formula, space group, system, theory, remark, result, lab value
manganese(001) surface, P4_132, t_film = 4.4 Å, PBE, doubtful, calculated band gap 0.0 eV, "bulk Mn (P4132): band gap = 0 eV (a metal, no gap)"
NbP2, C2/m, "(100) surface, 7.7 Å film", PBEsol, -, surface energy 2.4 J/m², -
In2Al5GaAs8, Imm2, -, PET-OMat-S (machine-learned potential), -, volume 25 Å³ per atom, -
CaZrBi2, R-3m, "(11-20) surface, 6.5 Å film", PBE, -, work function 3.8 eV, -
InGaSe2, P-3m1, "sheet, 1 layer", LDA, doubtful, ionization potential 5.8 eV, -
rubidium aluminate(010) surface, Pna2_1, t_film = 4.0 Å, HSE06@PBE, -, ionization potential 5.5 eV, -
fluorite-type PtGa2, -, "Co at the Pt position (CoPt), 1 out of 8", LDA, doubtful: it includes the strain energy of another functional's geometry, substitution energy 1.1 eV, -
W, Im-3m, "(110) surface, 15.6 Å film", vdW-DF-cx, -, work function 4.9 eV, "work function = 5.22 eV (single crystal, (110) face, field emission)"
ZnCdSe2O6, P2_1/c, -, HSE06, -, calculated band gap 4.9 eV, -
SiGe, R-3m, "neutral Ge-on-Si antisite (GeSi), calculated in a cell of 52 atoms", PBE, -, mean outward shift of the defect site's first shell of neighbours 0.045 Å; largest shift of a host atom 0.046 Å, -
arsenic triselenide, C2/m, "2D slab, 2-layer-thick film", PBE+D3, doubtful, hole mass (harmonic mean over directions) 0.281 m_e, -
tantalum disilicide, Fddd, -, PBEsol, -, density of states within about 0.2 eV of the Fermi level 0.286 states/eV per atom, -
Zr2CS MAX phase, P63/mmc, "(11-20) surface, 6.8 Å film", SevenNet-l3i5 (machine-learned potential), -, surface energy 1.7 J/m², -
2H-AgInO2, P63/mmc, "Pb substituting for In, 1 in 8", PBEsol, -, calculated gap between filled and empty levels 0.000 eV, -
Ga4Al2SbPAs4, C2, -, PBEsol, -, density 4.681 g/cm³; mean distance to the nearest neighbour 2.444 Å; lattice constant a 5.711 Å; lattice constant b 17.07 Å; lattice constant c 5.713 Å; β of the conventional cell 90.01 °, -
BP, I-4m2, "As substituting for P, under +1.6% of biaxial strain in the (001) plane, 1 in 16", PBE+D3, -, substitution energy 0.8 eV, -
sulfur, P3_121, -, PBE+D3(BJ), -, hole mass (harmonic mean over directions) 0.812 m_e, -
Hf2Nb3, Fmmm, -, PET-MAD-S 1.6 (machine-learned potential), -, volume 20 Å³ per atom, -
C14 Laves phase NbFe2, P63/mmc, "(10-10) surface, 8.1 Å film", PBEsol, -, net moment 0.8 μB per atom, -
magnesium phosphide(111) surface, Pn-3m, t_film = 13.8 Å, revPBE+D3, -, calculated smallest direct gap 1.363 eV, bulk Mg3P2 (Ia-3): band gap = 1.6 eV (approximate value)
rhombohedral chromium tribromide, -, "neutral native Br interstitial (Br_i), calculated in a cell of 32 atoms", r2SCAN+rVV10, -, net spin moment of the cell 23 μB; largest spin moment on one atom 3.046 μB, -
Ti2CN(100) surface, Pmmn, t_film = 7.5 Å, optB88-vdW, doubtful: it includes the strain energy of another functional's geometry, surface energy 3.5 J/m², -
zircon-type hafnium silicate, -, -, MACE-MPA-0 (machine-learned potential), -, volume 11 Å³ per atom, volume = 10.73 Å³/atom (diffraction)
NbW2Mo, Pmmm, "Ta at the Nb position (TaNb), x_Ta = 25%", revPBE, -, density of states within about 0.4 eV of the Fermi level 0.443 states/eV per atom, -